DFT results

compound & space group & case & functional & result & measured \\
\hline
SOI$_{2}$ & P2$_{1}$/m & in the unit cell of SOBr$_{2}$ & rVV10 & computed minimum direct band gap 0.602 eV & - \\
zinc zirconate & Pnma & - & r2SCAN-L & average electron effective mass 0.45 m_e & - \\
zinc-blende beryllium oxide & - & under an applied pressure of 2 GPa & hybrid DFT (HSE06) & computed minimum direct band gap 9.647 eV & BeO (wurtzite, P63mc) at ambient pressure: band gap = 10.6 eV \\
TiMo$_{2}$GaC$_{2}$ & P6$_{3}$/mmc & - & hybrid DFT (HSE06) & computed energy band gap 0.00 eV & - \\